DFT results

We ran r²SCAN+rVV10 on tetragonal NaCu2NbS4 (P-42m) and found that its net magnetic moment μ is 0.0 μB per atom.
We ran DFT (r2SCAN) on PbO (Pbcm) and found that its electron effective mass is 0.46 m_e.
When Zr2CHF (P3m1) is calculated with r²SCAN+rVV10, from the optical spectrum, the intraband plasma energy ħω_p is 1.79 eV.
We ran PBE, from the optical spectrum on tetragonal TiTa2 (I4/mmm) (wavelength: 633, thickness: 10) and found that its intraband plasma energy ħω_p is 6.30 eV.
When cubic AuZnIn (F-43m) is calculated with DFT (r2SCAN), the integrated solar absorptance A_sol of an optically flat surface is 20 %, the localized surface plasmon resonance quality factor −ε1/ε2 at 633 nm is 1.90, the reflectivity at 633 nm is 81 % and the light transmittance τv of a layer of thickness 10 nm under daylight illumination is 35 %.
We ran DFT (r2SCAN) on orthorhombic ordered TaO2I0.5Cl0.5 (Amm2) and found that its mean atomic volume is 18 Å³ per atom.
We ran r²SCAN+rVV10 on triclinic NbI5Cl6 (P-1) and found that its D_calc is 3.73 g cm⁻³, its formation energy ΔEcp relative to the most competing phases is 25 meV per atom and its crystal binding energy relative to isolated atoms is 2.64 eV/atom.
When rhombohedral SrSiN2 (R-3m) is calculated with DFT (r2SCAN), the mean atomic volume is 11 Å³ per atom. Experiment gives SrSiN2 (P21/c) a volume of 13.81 Å³/atom (diffraction).
When orthorhombic Na3Sm2(BO3)3 (Amm2) is calculated with DFT (r2SCAN), the mean atomic volume is 12 Å³ per atom.
We ran DFT (r2SCAN) on cubic Al2C (Fm-3m) and found that its D_calc is 2.85 g cm⁻³, its crystal binding energy relative to isolated atoms is 3.98 eV/atom and its DOS at the Fermi level is 0.384 per eV per atom.
When orthorhombic SrCu2O4 (Ibam) is calculated with DFT (PBEsol), the net magnetic moment μ is 0.0 μB per atom.
When trigonal LuAgMgCl6 (P312) is calculated with r²SCAN+rVV10, the mean atomic volume is 24 Å³ per atom.
When rhombohedral GaSiS (R-3m) is calculated with hybrid DFT (HSE06), the net magnetic moment μ is 0.0 μB per atom.
When orthorhombic LiZrIn2 (Cmmm) is calculated with DFT (r2SCAN), the net magnetic moment μ is 0.0 μB per atom.
When tetragonal KMn2AuP2 (I4mm) is calculated with r²SCAN+rVV10, the mean atomic volume is 22 Å³ per atom.
When trigonal SrZn2As2 (P-3m1) is calculated with r²SCAN+rVV10, the electron density-of-states effective mass is 0.55 m_e, the lightest principal electron mass is 0.11 m_e, the electron effective mass in the heaviest direction is 16.6 m_e, the splitting between the lowest and next conduction bands at the conduction band minimum is 0.59 eV, the hole density-of-states effective mass is 0.64 m_e and the effective hole mass mh* along the direction of smallest mass is 0.27 m_e.
We ran DFT (PBE) on Heusler Cu2ZrAl (Fm-3m) and found that its net magnetic moment μ is 0.0 μB per atom.
We ran hybrid DFT (HSE06) on defect wurtzite C2HN3 and found that its calculated electronic band gap is 6.1 eV.
When 2H-NaTaS2 is calculated with r²SCAN, of the electrons alone, the optical refractive index is 3.181.
We ran r²SCAN+D4 on WMoSe4 (P-6m2) and found that its formation enthalpy is -0.7 eV/atom.
We ran a learned potential, harmonic, on a structure that the potential relaxed and DFT didn't on orthorhombic Zr4PdZn (Cmmm) and found that its lowest Γ-point optical phonon frequency from a machine-learned potential (negative if imaginary) is 72 cm^-1, its ω_max(Γ) (MLIP, no LO-TO splitting) is 217 cm^-1, its minimum phonon frequency over cell-doubling q-points with a machine-learned interatomic potential (negative values denote imaginary frequencies) is -21 cm^-1, its wavenumber of the largest imaginary mode from a machine-learned force field (written as negative, 0 if absent) is -21 cm^-1 and its maximum phonon frequency (machine-learning potential) is 232 cm^-1.
When cubic NaPtGa2 (Fm-3m) is calculated with DFT (r2SCAN), the formation enthalpy is -0.4 eV/atom.
When hexagonal lithium iodide is calculated with DD-RSH-CAM with spin-orbit coupling, the calculated energy by which the lowest direct gap exceeds the band gap with the DD-RSH-CAM functional is 0.00 eV.
We ran DFT (r2SCAN) on orthorhombic LiMgGa (Pnma) (non-spin-polarized) and found that its formation enthalpy is -0.2 eV/atom.